Benchmark for BaSn5 (P6/mmm)

### Debye temperature
| source | value | notes |
|---|---|---|
| MS2 | 175 K | calculated |
| vdW-DF3-opt2 | 166 K | calculated |
| hybrid DFT (HSE06) | 173 K | calculated |
| DFT-LDA | 178 K | calculated |
| DFT (PBE) | 157 K | calculated |
| BEEF-vdW | 146 K | calculated |
| BLYP | 108 K | calculated |
| optB88-vdW | 157 K | calculated |
| r²SCAN+D4 | 159 K | calculated |
| HSE06+D3 | 204 K | calculated |
| vdW-DF2 | 119 K | calculated |
| r²SCAN+D3 | 164 K | calculated |
| DFT (r2SCAN) | 152 K | calculated |
| DFT (PBEsol) | 174 K | calculated |
| experiment | 182 K | roughly, from the low-temperature heat capacity, on a single crystal |
| experiment | 182.5 K | hexagonal, AlB2-derived variant, single crystal, calorimetric, relaxation heat capacity |

### Lattice constant c
| source | value | notes |
|---|---|---|
| r²SCAN+rVV10 | 7.151 Å | calculated |
| r²SCAN0 | 7.252 Å | calculated |
| optB88-vdW | 7.138 Å | calculated |
| DFT (PBE) | 7.212 Å | calculated |
| HSE06+D3 | 6.996 Å | calculated |
| r²SCAN+D3 | 7.15 Å | calculated |
| MS2 | 7.098 Å | calculated |
| rev-vdW-DF2 | 7.086 Å | calculated |
| DFT-LDA | 6.974 Å | calculated |
| BLYP | 7.456 Å | calculated |
| DFT (PBEsol) | 7.057 Å | calculated |
| hybrid DFT (HSE06) | 7.24 Å | calculated |
| optB86b-vdW | 7.066 Å | calculated |
| DFT (r2SCAN) | 7.229 Å | calculated |
| experiment | 7.097 Å | hexagonal, AlB2-derived variant, 300 K, powder x-ray diffraction with Si internal standard |

### Lattice constant a
| source | value | notes |
|---|---|---|
| DFT (PBEsol) | 5.332 Å | calculated |
| revPBE+D3 | 5.34 Å | calculated |
| PBE0 | 5.335 Å | calculated |
| hybrid DFT (HSE06) | 5.344 Å | calculated |
| r²SCANh | 5.342 Å | calculated |
| RPBE | 5.498 Å | calculated |
| B3LYP | 5.492 Å | calculated |
| DFT-LDA | 5.281 Å | calculated |
| vdW-DF-cx | 5.368 Å | calculated |
| revPBE | 5.482 Å | calculated |
| vdW-DF3-opt2 | 5.414 Å | calculated |
| HSE06+D3 | 5.239 Å | calculated |
| DFT (PBE) | 5.439 Å | calculated |
| DFT (r2SCAN) | 5.396 Å | calculated |
| experiment | 5.368 Å | hexagonal, AlB2-derived variant, 300 K, powder x-ray diffraction with Si internal standard |

### Band gap
| source | value | notes |
|---|---|---|
| rVV10 | 0.00 eV | calculated |
| DFT-LDA | 0.00 eV | calculated |
| HISS | 0.00 eV | calculated |
| rev-vdW-DF2 | 0.00 eV | calculated |
| hybrid DFT (HSE06) | 0.00 eV | calculated |
| mBEEF | 0.00 eV | calculated |
| DFT (PBEsol) | 0.00 eV | calculated |
| DFT (r2SCAN) | 0.00 eV | calculated |
| r²SCAN+rVV10 | 0.00 eV | calculated |
| DFT (PBE) | 0.00 eV | calculated |
| WC | 0.00 eV | calculated |
| experiment | 0 eV | hP6-BaSn5 type, a metal, no gap |

### Superconducting temperature
| source | value | notes |
|---|---|---|
| PBEsol with spin–orbit coupling, by Allen and Dynes formula | 3.5 K | calculated |
| isotropic Eliashberg theory in PBEsol | 3 K | calculated |
| PBEsol with spin–orbit coupling | 3.1 K | calculated |
| PBEsol with spin–orbit coupling, by McMillan's formula | 3.3 K | calculated |
| anisotropic Eliashberg theory in PBEsol | 3.2 K | calculated |
| experiment | 4.4 K | hP6-BaSn5 type |

### Electron-phonon coupling
| source | value | notes |
|---|---|---|
| linear response in PBEsol | 0.82 | calculated |
| PBEsol with spin–orbit coupling | 0.83 | calculated |
| experiment | 0.77 | single crystal, by McMillan's formula, McMillan equation with mu* = 0.15 |